Task: estimate the r2SCAN meta-GGA result for Cd5Zn2S6Se (R3m) (-2% axial strain in the [0001] direction).
Answer: a-axis lattice constant 4.106 Å, cell parameter along the c axis 69.05 Å, density ρ 4.764 g/cc, mean nearest-neighbor separation 2.454 Å, min. Zn–1NN distance 2.310 Å and first-shell Zn bond distance (max.) 2.484 Å

Task: estimate the HSE06 hybrid DFT result for MgCl2 (magnesium chloride) (Fm-3m).
Answer: volume per atom 21.0 Å^3/atom
Experiment gives MgCl2 (P-3m1) a volume of 22.68 Å³/atom (diffraction).

Q: What does HSE06+D3(BJ) give for In3Ga5Se5S3 (P3m1)?
A: The computed minimum direct band gap is 1.672 eV.

Q: What does r2SCAN meta-GGA give for Na2UF8 (I4/mmm)?
A: The directionally averaged hole effective mass (harmonic mean) is 3.875 m0.

Task: estimate the r2SCAN meta-GGA result for LaOs4As12 (Im-3) (-2.4% axial strain in the [111] direction).
Answer: a-axis lattice constant 8.548 Å, density ρ 9.572 g/cc, mean nearest-neighbor separation 2.494 Å, min. Os–1NN distance 2.442 Å, first-shell Os bond distance (max.) 2.461 Å and mean lateral strain ε_lat 0.645 %
When unstrained LaOs4As12 (Im-3) is measured, a = 8.544 Å.

Task: estimate the MACE-MPA-0 (machine-learned potential) result for Ni3Ge4 (R-3m).
Answer: volume per atom 14.9 Å^3/atom

Task: estimate the DFT (PBEsol) result for FrKMnF5 (Pmmm) ([001]–[100] shear strain: +5.4%).
Answer: largest local spin magnetic moment μ_spin 3.278 μB, E_strain 2.467 meV atom⁻¹ and tangential stress 0.751 GPa

Q: What does PET-OMAD-S (machine-learned potential) give for HgZn4S2Te3 (R3m)?
A: The elastic stiffness constant C44 is 19.02 GPa, the Voigt-Reuss-Hill Poisson ratio ν_VRH is 0.321, the longitudinal acoustic velocity (polycrystalline average) is 3.687 km/s, the polycrystalline shear wave velocity is 1.894 km/s and the θD^el is 214.6 K.